{"formula": "Sc2Pd9Ga", "sg": "P4/mmm", "xc": "HISS", "N(E) within ~0.4 eV of E_F [states/eV per atom]": 0.376}
{"formula": "Ba4ZrAgO8", "sg": "Cmmm", "xc": "SevenNet-0 (machine-learned potential)", "softest optical mode frequency at q = 0 (negative if unstable) [1/cm]": 19.77}
{"formula": "Pd8Ag", "sg": "I4/mmm", "case": "biaxially strained by +3.6% in the (001) plane", "xc": "SevenNet-l3i5 (machine-learned potential)", "atomic volume [Å³ per atom]": 16.0}
{"formula": "ZrPtNi3Pd", "sg": "Cm", "case": "Cm order with 42% unlike pairs", "xc": "BEEF-vdW", "remark": "doubtful: it includes the strain energy of another functional's geometry", "energy relative to the ordered R3m structure [meV per atom]": -5.782}
{"formula": "NaBrF6", "sg": "R-3m", "xc": "TASK", "remark": "doubtful", "electron band mass [m0]": 3.97}
{"formula": "KAsHf2O6", "sg": "Amm2", "case": "at p = 6 GPa", "xc": "WC", "computed energy band gap [eV]": 3.37}
{"formula": "Sr2FeTaO6", "sg": "P4/mmm", "case": "+3% biaxial strain in the (001) plane, other dimensions held", "xc": "N12-SX", "largest on-site spin moment [μ_B]": 4.145}
{"formula": "BaSc2HfO6", "sg": "P4/mmm", "xc": "r2SCAN0", "computed minimum direct energy gap [eV]": 3.898}
{"formula": "ordered Ge0.75Si0.25C", "sg": "P-6m2", "case": "[11-20] axis strained uniaxially by -1%", "xc": "evGW@r2SCAN", "computed minimum direct energy gap [eV]": 2.283}
{"formula": "MnZn2InN", "sg": "P4/mmm", "xc": "MACE-MPA-0 (machine-learned potential)", "remark": "without LO-TO splitting", "maximum zone-center phonon frequency (no LO-TO splitting) [1/cm]": 387}
{"formula": "ThPb", "sg": "Pm-3m", "xc": "HSE", "remark": "doubtful: it includes the strain energy of another functional's geometry", "energy relative to the P4/mmm phase [meV per atom]": 136.0}
{"formula": "TaNb2VN4", "sg": "Pmm2", "case": "biaxially strained by +1% in the (001) plane", "xc": "PET-OMAD-S+D3(BJ) (machine-learned potential)", "remark": "without LO-TO splitting", "maximum zone-center phonon frequency (no LO-TO splitting) [1/cm]": 648}
{"formula": "La6SnPb2", "sg": "Amm2", "xc": "SevenNet-l3i5 (machine-learned potential)", "remark": "doubtful", "E_f [eV/atom]": -0.57}
{"formula": "anti-CdI2-type CTa2", "xc": "PET-OMat-S (machine-learned potential)", "atomic volume [Å³ per atom]": 13.9, "experiment": "volume 13.77 Å³/atom (293 K, diffraction)"}
{"formula": "Ir5CuAl4", "sg": "P4/mmm", "case": "-1% biaxial strain in the (001) plane", "xc": "GGA-PBEsol", "atomic volume [Å³ per atom]": 13.1}
{"formula": "BaHgCu2P2", "sg": "P-3m1", "xc": "WC", "remark": "doubtful: it includes the strain energy of another functional's geometry", "E_f [eV/atom]": -0.32}
{"formula": "TiMo3S6Te2", "sg": "P3m1", "case": "keeping the ZrMo3S6Te2 lattice", "xc": "LDA", "computed energy band gap [eV]": 0.00}
{"formula": "Ag2AlBSe4", "sg": "I-4", "xc": "r2SCAN-L", "E_f [eV/atom]": -0.40}
{"formula": "BaNbS3", "sg": "Pm-3m", "case": "biaxially strained by +0.5% in the (001) plane", "xc": "GGA-PBEsol", "N(E) within ~0.2 eV of E_F [states/eV per atom]": 0.281, "strain energy [meV per atom]": 0.555, "mean biaxial stress (tension positive) [GPa]": 0.879}
{"formula": "Ca2SnTe3", "sg": "P-3m1", "xc": "HSE", "remark": "without LO-TO splitting", "maximum zone-center phonon frequency (no LO-TO splitting) [1/cm]": 217}
{"formula": "Ir7Ni3", "sg": "C2/m", "case": "+2.25% biaxial strain in the (001) plane, other dimensions held", "xc": "GGA-PBEsol", "computed energy band gap [eV]": 0.00}
{"formula": "ordered Cd0.4Zn0.6Se", "sg": "I-4m2", "case": "biaxially strained by +2.4% in the (001) plane", "xc": "r2SCAN+D3(BJ)", "directionally averaged hole effective mass (harmonic mean) [m0]": 0.329, "strain energy [meV per atom]": 5.243, "mean biaxial stress (tension positive) [GPa]": 1.386}
{"formula": "Ti2NbSiGe5", "sg": "C2", "case": "at p = 8 GPa", "xc": "HSE", "atomic volume [Å³ per atom]": 14.7}
{"formula": "SnHgSe2", "sg": "P4/mmm", "xc": "r²SCAN", "atomic volume [Å³ per atom]": 25.2}